First-principles data

crystal, space group, method, result, expt.
ZrTiTa2Si4, Pmm2, DFT-LDA, electronic density of states near the Fermi level (within about 0.2 eV) 0.500 states/eV per atom, -
V2SrBa2O6, #139, PBE+U, largest local spin magnetic moment μ_spin 1.870 μ_B, -
AgFeO2 (silver ferrite), #166, DFT (PBE), magnetization M 0.26 μ_B/atom, -
spinel Rh2MgO4, -, MACE-MPA-0 (machine-learned potential), cell volume per atom 11.6 Å³/atom, volume = 11.08 Å³/atom (diffraction)